DFT results

| Formula | Space group | Case | measured | Theory | Remark | Result |
|---|---|---|---|---|---|---|
| Rh-Co compound RhCo | #187 | ε$_{biax}$ = +2% in the (0001) plane | - | PBE | - | lattice parameter a 2.713 Å; c-axis length 4.147 Å; mass per unit volume 10.17 g/cm^3; average nearest-neighbor distance ⟨d$_{NN}$⟩ 2.599 Å; minimum first-shell distance around Rh 2.599 Å; maximum distance from Rh to its first-shell neighbors 2.713 Å |
| W$_{2}$GeSi$_{3}$ | #8 | (001) in-plane biaxial strain of -3.6%, no out-of-plane cell relaxation | - | AM05 | - | electronic density of states near the Fermi level (within about 0.2 eV) 0.106 states/eV per atom |
| zinc-blende CdS | - | ε$_{biax}$ = -1.5% in the (111) plane | unstrained CdS (P63mc): hole mass = 0.8 m_e (300 K) | LDA | - | direction-averaged hole mass m$_{h}$ (harmonic mean) 0.237 m₀ |
| Na$_{3}$PO$_{4}$ | #121 | cell parameters taken from Na$_{3}$VO$_{4}$ | - | HSE06 | - | calculated band gap 5.02 eV |
| AlGa$_{2}$P$_{3}$ (aluminum gallium phosphide) | #119 | ε$_{biax}$ = +3% in the (001) plane | - | PBEsol | - | lattice parameter a 3.970 Å; c-axis length 15.86 Å; mass per unit volume 3.446 g/cm^3; average nearest-neighbor distance ⟨d$_{NN}$⟩ 2.384 Å; minimum first-shell distance around Al 2.384 Å; maximum distance from Al to its first-shell neighbors 2.384 Å |
| ReO3-type WO$_{3}$ | - | - | WO3 (P21/c): bulk modulus = 27 GPa | RPBE | - | bulk modulus B$_{0}$ 227 GPa |
| GaAlO$_{3}$ (gallium aluminum oxide) | #8 | ε$_{biax}$ = -2% in the (010) plane | - | PBE | - | maximum distance from O to its first-shell neighbors 2.104 Å; lattice strain perpendicular to the (010) planes 1.138 % |
| cubic Na$_{3}$PSe$_{4}$ | #217 | - | - | PBEsol | doubtful | ⟨ε$_{∞}$⟩ 5.273; long-wavelength index of refraction (isotropic average) 2.296 |
| Ga$_{2}$PSb | #115 | ε$_{biax}$ = +3% in the (001) plane | - | PBE+D3(BJ) | - | total energy per atom referenced to zero strain 13.34 meV per atom; average in-plane stress (tensile positive) 2.796 GPa |
| Pb$_{2}$BiVO$_{6}$ (lead bismuth vanadium oxide) | #123 | at 3 GPa | Pb2BiVO6 (Pc) at ambient pressure: volume = 16.36 Å³/atom (diffraction) | PBEsol | not the ground state | volume per atom 13.7 Å^3/atom |
| CsCl-type LaZn | Pm-3m | - | volume = 26.37 Å³/atom (diffraction) | PET-OMAD-S (machine-learned potential) | - | volume per atom 24.9 Å^3/atom |
| Zr-Al-Sn compound ZrAl$_{2}$Sn | #25 | - | - | PBEsol | - | volume per atom 19.7 Å^3/atom |
| MoSTe | - | sheet, +2% biaxial strain in its plane | - | PET-OMat-S (machine-learned potential) | - | total energy per atom referenced to zero strain 10.34 meV per atom; average in-plane stress σ$_{2D}$ (+ tensile, − compressive) 2.408 N/m |
| Mo$_{3}$Ru$_{3}$P$_{2}$ (molybdenum ruthenium phosphide) | #6 | - | - | revPBE | - | electronic density of states near the Fermi level (within about 0.2 eV) 0.728 states/eV per atom |
| MgO (magnesium oxide) | #136 | - | MgO (periclase, Fm-3m): density = 3.6 g/cm³ (298 K) | PBEsol | - | mass per unit volume 2.697 g/cm^3; average nearest-neighbor distance ⟨d$_{NN}$⟩ 1.954 Å; lattice parameter a 5.506 Å; c-axis length 3.275 Å; minimum distance from Mg to any other atom 1.954 Å |
| BNbC2 | P63mc | - | - | PET-OMat-S (machine-learned potential) | - | lowest optical-branch frequency at the BZ center (negative for an imaginary mode) -128.2 cm^-1 |
| Al$_{3}$As$_{2}$Sb | #156 | - | - | SCAN | without LO-TO splitting | top zone-centre optical mode 382 cm^-1 |
| zinc-blende CuBr | - | ε$_{biax}$ = +1% in the (111) plane | - | PET-MAD-S 1.6 (machine-learned potential) | - | total energy per atom referenced to zero strain 1.154 meV per atom; average in-plane stress (tensile positive) 0.780 GPa |
| Ta-Co-Cu-Al compound TaCoCuAl | #25 | - | - | r²SCAN | - | volume per atom 13.6 Å^3/atom |
| half-Heusler NiMnSb | F-43m | - | ordered moment = 3.85 μB (half-Heusler, for Mn, spin moment only, XMCD sum rules) | r²SCAN | - | electronic density of states near the Fermi level (within about 0.2 eV) 0.243 states/eV per atom; average band velocity magnitude at E$_{F}$ 8.499 10⁵ m/s; spin polarization P close to the Fermi level 75.96 %; largest local spin magnetic moment μ$_{spin}$ 3.792 Bohr magnetons |
| Mo$_{2}$SSe$_{3}$ | - | free-standing 2D crystal, uniaxially strained by +4% along a shortest lattice vector | - | PBE | - | total energy per atom referenced to zero strain 14.41 meV per atom; uniaxial stress as force per unit width (positive for tension) 3.628 N/m |
| SnPbSeTe | #160 | ε$_{biax}$ = -1.2% in the (0001) plane | - | HSE06 | - | calculated band gap 0.22 eV |
| fluorite-type Al$_{2}$Pt | - | - | volume = 17.20 Å³/atom (diffraction) | PBEsol | - | volume per atom 17.1 Å^3/atom |
| MgZn$_{2}$O$_{3}$ (magnesium zinc oxide) | #8 | - | - | revPBE | - | direction-averaged hole mass m$_{h}$ (harmonic mean) 0.727 m₀ |